Compound & Space group & Case & Theory & Volume [Å³ per atom] & measured \\
\hline
Ba$_{2}$O$_{6}$RuTi & Fm$\bar{3}$m, #225 & started as Fm-3m & DFT (PBE) & 13.1 & - \\
CSiTaW & R3m, #160 & +2% biaxial strain in the (0001) plane & PET-MAD-S 1.6 (machine-learned potential) & 13.6 & - \\
ordered CoPtGe$_{0.5}$Si$_{1.5}$ & Pm, #6 & - & DFT (PBEsol) & 13.4 & - \\
ordered Sr$_{0.5}$Ca$_{0.5}$TiO$_{3}$ & P4mm, #99 & +2.4% biaxial strain in the (001) plane & MACE-MPA-0 (machine-learned potential) & 12.4 & - \\
AlAs$_{3}$In$_{2}$ & I$\bar{4}$m2, #119 & -3% uniaxial strain along [110] & rev-vdW-DF2 & 27.1 & - \\
Ag$_{3}$Sb & Pm$\bar{3}$m, #221 & at 20 GPa & DFT (PBEsol) & 16.2 & Ag3Sb (Pmm2) at ambient pressure: volume = 18.93 Å³/atom (diffraction) \\
O$_{4}$TaTi & Pmn2$_{1}$, #31 & - & DFT (PBE) & 11.5 & - \\
willemite-II N$_{4}$Si$_{3}$ & I$\bar{4}$3d, #220 & - & PET-OMAD-S+D3(BJ) (machine-learned potential) & 9.5 & N4Si3 (P63/m): volume = 10.40 Å³/atom (295 K, diffraction) \\
ordered Hf$_{0.5}$Ti$_{0.5}$VSi$_{2}$ & Pmmm, #47 & - & DFT (PBEsol) & 14.1 & - \\
ordered In$_{0.8}$Ga$_{0.2}$As$_{0.2}$Sb$_{0.8}$ & R3m, #160 & - & DFT (PBE) & 33.8 & - \\
Nb4AsP3 & C2 & -3% uniaxial strain along [010] & DFT (PBE) & 16.1 & - \\
SnTe$_{4}$Zr & P$\bar{3}$m1, #164 & - & DFT-LDA & 29.1 & - \\
CHf$_{2}$N$_{3}$Ti$_{2}$ & R$\bar{3}$m, #166 & +4.5% uniaxial strain along [0001] & DFT (PBE) & 11.2 & - \\
rock-salt LaN & Fm-3m & - & DFT (PBEsol) & 18.1 & volume = 18.62 Å³/atom (diffraction) \\
alpha-Al$_{2}$S$_{4}$Zn & - & - & revPBE+D3(BJ) & 17.7 & volume = 17.88 Å³/atom (diffraction) \\
β-AlLi & Fd$\bar{3}$m, #227 & +1% biaxial strain in the (111) plane & DFT (PBEsol) & 16.1 & - \\